Simulation summary

KLaRu2O6 [Imm2] / r2SCAN meta-GGA / mean density of states in a window of roughly ±0.2 eV centred on EF 0.257 states/eV per atom / spin polarisation of the electronic states near the Fermi level -99.21 % / largest local magnetic moment (spin contribution) 1.408 μ_B
ZrTi3Si3Ge [Pm], -2.25% biaxial strain in the (001) plane / DFT (PBE) / mean density of states in a window of roughly ±0.2 eV centred on EF 0.323 states/eV per atom / strain energy per atom 13.54 meV per atom / direction-averaged in-plane stress σip (positive for tension) -6.018 GPa
Ti2Rh [I4/mcm] / revTPSS / mean density of states in a window of roughly ±0.2 eV centred on EF 1.742 states/eV per atom
Ge / DFT-LDA / mean density of states in a window of roughly ±0.2 eV centred on EF 0.018 states/eV per atom / VRH shear modulus G 48.80 GPa / modulus of elasticity (Hill average) 119.3 GPa / ΔE (vs. Pm-3m phase) -190.0 meV per atom / Poisson's ratio (Voigt–Reuss–Hill average) 0.222 / Vickers hardness HV from an empirical formula 7.369 GPa [experimental value: shear modulus 54.8 GPa, Young's modulus 131.6 GPa (isotropic aggregate from single-crystal elastic constants), Poisson's ratio 0.278 (diamond cubic, 125 to 375 K), microindentation hardness 7.644 GPa]
In2NP [P3m1], +1.6% biaxial strain in the (10-10) plane, other dimensions held / DFT (PBEsol) / mean density of states in a window of roughly ±0.2 eV centred on EF 0.134 states/eV per atom / strain energy per atom 6.063 meV per atom / direction-averaged in-plane stress σip (positive for tension) 3.037 GPa
ordered Ta0.5Nb0.5N [C2/m], at p = 3 GPa / DFT (PBEsol) / mean density of states in a window of roughly ±0.2 eV centred on EF 0.322 states/eV per atom
TaWN2 [P4/mmm] / TPSS / mean density of states in a window of roughly ±0.2 eV centred on EF 0.476 states/eV per atom
TaMoS4, two-dimensional crystal, +4.5% equibiaxial in-plane strain / DFT (PBEsol) / mean density of states in a window of roughly ±0.2 eV centred on EF 0.397 states/eV per atom
SrCaRu2O6 [I-42m], at p = 8 GPa / DFT (PBEsol) / mean density of states in a window of roughly ±0.2 eV centred on EF 0.636 states/eV per atom / spin polarisation of the electronic states near the Fermi level -16.08 % / largest local magnetic moment (spin contribution) 0.727 μ_B
cubic SrRuO3 [Pm-3m] / r2SCAN meta-GGA / mean density of states in a window of roughly ±0.2 eV centred on EF 0.232 states/eV per atom / spin polarisation of the electronic states near the Fermi level -65.55 % / largest local magnetic moment (spin contribution) 1.165 μ_B [experimental value: SrRuO3 (Pnma): ordered moment 1.4 μB (for Ru, at a low temperature, by neutron diffraction, on a powder)]
Ba3Al2Sn2 [Immm] / MS2 / mean density of states in a window of roughly ±0.2 eV centred on EF 0.351 states/eV per atom
VNbCB [R3m], uniaxial strain ∥ [0001]: +2% / PW91 / mean density of states in a window of roughly ±0.2 eV centred on EF 0.498 states/eV per atom / mean Fermi speed 3.534 10⁵ m/s / strain energy per atom 4.116 meV per atom / longitudinal stress in uniaxial tension (+) or compression (−) 6.420 GPa